Volume: calculated and measured

BaAg8S5 (P21/m). Measurements give 20.58 Å³/atom (diffraction). Calculations give 20.39 Å³/atom with r2SCAN+rVV10 and 20.92 Å³/atom with r2SCAN.

ZrMnSi2 (Immm). Experiment gives 14.72 Å³/atom (diffraction). Calculations give 14.18 Å³/atom with PBEsol, 14.82 Å³/atom with r2SCAN and 14.62 Å³/atom with PBE.

C5H4ClIN4O (P21/c). Experiment gives 12.78 Å³/atom (125 K, diffraction). Calculations give 12.29 Å³/atom with r2SCAN+rVV10.

1T-TiTe2 (P-3m1). Measurements give 26.76 Å³/atom (diffraction). Calculations give 25.39 Å³/atom with PBEsol, 29.17 Å³/atom with PBE0 and 24.65 Å³/atom with LDA.

C6H11NO2 (P-1). In the lab it is 8.07 Å³/atom (293 K, diffraction). Calculations give 7.638 Å³/atom with r2SCAN+D3(BJ)-ATM, 7.646 Å³/atom with PET-MAD-S 1.6+D3(BJ) (machine-learned potential) and 7.545 Å³/atom with r2SCAN+D3(BJ).

Nd2(C2O4)(HPO3)2·4H2O (P-1). Experiment gives 11.29 Å³/atom (296 K, diffraction). Calculations give 11.14 Å³/atom with r2SCAN.

CuInMo2O8 (C2/c). Measurements give 11.46 Å³/atom (diffraction). Calculations give 11.41 Å³/atom with r2SCAN.

Na2CaSiO4 (P213). Measurements give 13.08 Å³/atom (diffraction). Calculations give 12.8 Å³/atom with r2SCAN.